Simulation summary

cubic zirconium dioxide; PBE; computed band gap 3.34 eV [measured: band gap 5.8 eV (cubic fluorite, indirect)]
Zr₇As₄O₈ (P1̄, #2); SevenNet-l3i5 (machine-learned potential) (remark: doubtful: it relaxed to a cell whose proportions differ from the given one's by over 8%); shear modulus (Hill average) 32.95 GPa; Young's modulus (Hill average) 88.11 GPa; Poisson's ratio (Hill average) 0.337; longitudinal speed of sound in a polycrystal 4.889 km/s; transverse speed of sound in a polycrystal 2.425 km/s; elastic Debye temperature 317.5 K
HfZrN (Cmmm), at 16 GPa; rev-vdW-DF2; density of states at the Fermi level 0.482 states/eV per atom
W6GaAl (Pm-3); PBEsol; volume 15.2 Å³ per atom
zinc metastannate (ZnSnO₃) (R3̄, #148), lattice parameters set to ZnGeO₃ values; rigid-ion Morse (force field); bulk modulus 325 GPa
Fe₂Se₃O₉ (P6₃/m, #176); PBE+U; energy of formation -1.41 eV per atom [measured: Fe2Se3O9 (phase not stated): formation enthalpy -1706.2 kJ/mol (298 K)]
Sn₂TiZr (Pmn2₁, #31), -1.5% equibiaxial strain in (010); r²SCAN; lattice constant a 4.174 Å; lattice constant b 7.416 Å; lattice constant c 5.528 Å; density 7.307 g/cm³; mean distance to the nearest neighbour 2.806 Å; shortest distance from Zr to its first shell of neighbours 2.866 Å
In6PNAs2Sb2 (Cm), +3.6% shear strain between [100] and [010]; r²SCAN; energy relative to the unstrained cell 3.890 meV/atom; shear stress 1.263 GPa
Mg₄S₂SeTe (R3m, #160); PBE; density 2.874 g/cm³; mean distance to the nearest neighbour 2.534 Å; lattice constant a 4.211 Å; lattice constant c 41.54 Å; mean distance from the Mg site to its 4 nearest neighbours 2.590 Å
Be₂K₂AsSb (P6̄m2, #187); SCAN; computed band gap 0.78 eV
Zn₃S₂Se (P3m1, #156), at a pressure of 6 GPa; SevenNet-0 (machine-learned potential); volume 19.7 Å³ per atom
Bi2Sb4Te9, sheet, -2% biaxial strain in its plane; rSCAN; hole mass (harmonic mean over directions) 0.250 m_e
CuYLaS₄ (I4mm, #107), at a pressure of 15 GPa; PBE; volume 18.1 Å³ per atom
Pb2FeNbO6 (P4/mmm), +1.5% biaxial strain in the (100) plane, other dimensions held; PBEsol; mean distance to the nearest neighbour 2.116 Å; shortest distance from O to its first shell of neighbours 1.977 Å; longest distance from O to its first shell of neighbours 2.034 Å
Bi₃Li₂NaS₆ (C2/m, #12), +1.5% equibiaxial strain in (010); r²SCAN; computed smallest direct gap 1.863 eV
TiSnS2Se2 (P2/m); optB88-vdW; density of states within about 0.2 eV of the Fermi level 0.286 states/eV per atom
NaLiNb2O6 (R3), at 4.5 GPa; MACE-MPA-0 (machine-learned potential); volume 11.5 Å³ per atom
Ga4Al2SbPAs4 (C2); PBEsol; volume 23.2 Å³ per atom
lithium hexafluorostannate (Li₂SnF₆) (P3̄1m, #162); PBE+D3(BJ); shear modulus (Hill average) 38.93 GPa; Young's modulus (Hill average) 96.82 GPa; elastic constant C11 103.3 GPa; elastic constant C12 30.59 GPa; elastic constant C13 45.70 GPa
InSc₃N₄ (Cmmm, #65), -1.2% equibiaxial strain in (001); PBEsol; lattice constant a 6.270 Å; lattice constant b 8.958 Å; lattice constant c 3.219 Å; density 5.615 g/cm³; mean distance to the nearest neighbour 2.214 Å; shortest distance from N to its first shell of neighbours 2.177 Å
greenockite (cadmium sulphide), +2% uniaxial deformation along [112̄0]; PBE0@PBE; computed smallest direct gap 2.803 eV [measured: unstrained CdS (greenockite, P63mc): band gap 2.4 eV]
manganese(II) telluride (MnTe) (I4̄m2, #119); PBEsol; bulk modulus 41 GPa [measured: MnTe (P63/mmc): bulk modulus 54 GPa]
ZnCdMgO₃ (P3m1, #156); PBEsol; lowest optical phonon at the zone centre (negative if imaginary) 103.8 cm⁻¹
trimanganese tetraoxide (Mn₃O₄) (Fd3̄m, #227); CHGNet 0.3.0 (machine-learned potential) (remark: without LO-TO splitting); top optical phonon 459 cm⁻¹ [measured: Mn3O4 (tetragonal spinel, I41/amd): highest zone-centre phonon 660 cm⁻¹ (single crystal, 300 K, Raman scattering)]
ZnO (F-43m), -4.5% biaxial strain in the (110) plane; Tersoff (force field); volume 11.5 Å³ per atom [measured: unstrained ZnO (P63mc): volume 11.90 Å³/atom (293 K, diffraction)]
α-cesium chloride (Pm3̄m, #221); HSE06@PBE; computed band gap 6.28 eV [measured: band gap 8.3 eV]
AlPt₂Mn (Fm3̄m, #225); PBE; net moment 1.05 μB per atom
MoAl5 (P6322), +2% uniaxial strain along [0001]; optB86b-vdW; volume 15.5 Å³ per atom [measured: unstrained MoAl5 (P6322): volume 15.43 Å³/atom (diffraction)]
3R-copper indium oxide; PBE; lattice constant a 3.360 Å; lattice constant c 17.52 Å; density 6.117 g/cm³; mean distance to the nearest neighbour 1.942 Å; shortest distance from Cu to its first shell of neighbours 1.852 Å; longest distance from Cu to its first shell of neighbours 1.852 Å [measured: a = 3.292, c = 17.388 Å (delafossite)]
fcc iron; PBEsol (remark: not the ground state; doubtful); shear modulus (Hill average) 189.5 GPa; Young's modulus (Hill average) 469.8 GPa; elastic constant C11 455.0 GPa; elastic constant C12 223.5 GPa; elastic constant C44 263.7 GPa; Poisson's ratio (Hill average) 0.240 [measured: Young's modulus 120 GPa (austenite (fcc), 1185 K, dynamic technique), C11 154 GPa (γ (fcc), single crystal, 1428 K, adiabatic, approximate), C12 122 GPa (fcc, 1428 K), C44 77 GPa (fcc, 1428 K); Fe (bcc, Im-3m): shear modulus 81.6 GPa; Fe (cubic): Poisson's ratio 0.2945 (298 K)]
stishovite (silicon dioxide); CHGNet 0.3.0 (machine-learned potential); volume 8.0 Å³ per atom [measured: volume 7.75 Å³/atom (diffraction)]
GaInN₂ (P4̄m2, #115); SevenNet-0 (machine-learned potential) (remark: without LO-TO splitting); top optical phonon 589 cm⁻¹